Task: estimate the rVV10 result for SSe₅SiSn₂ in P3m1.
Answer: average volume per atom 24.8 Å^3/atom

Task: estimate the MACE-MPA-0 (machine-learned potential) result for La₂Ni₃ in Cmce (-1% uniaxial strain along [001]).
Answer: average volume per atom 19.4 Å^3/atom
In the lab, unstrained La2Ni3 (Cmce) shows a volume of 19.68 Å³/atom (diffraction).